LDA run on CdCl2-type CoCl2, two-dimensional (2D) nanosheet, 2L finished: calculated band gap = 0.00 eV [experiment: CoCl2 (R-3m): band gap 3.9 eV (film, 1 layer, scanning tunnelling spectroscopy at low temperature)]
SevenNet-l3i5 (machine-learned potential) run on Ni4Ti3Ge2Si2 (space group No. 71) finished: formation energy from the elements = -0.72 eV/atom
PBEsol run on Ru2MoZr3Si3 (space group No. 8), neutral Si vacancy (V_Si) (next to 1 Mo, 2 Ru and 6 Zr), vs. pure elements, 27 atoms/cell finished: E_form = 4.18 eV
PBEsol run on Zn5MnHf6(001) surface (space group No. 71), 13.7-Å-thick slab finished: calculated band gap = 0.00 eV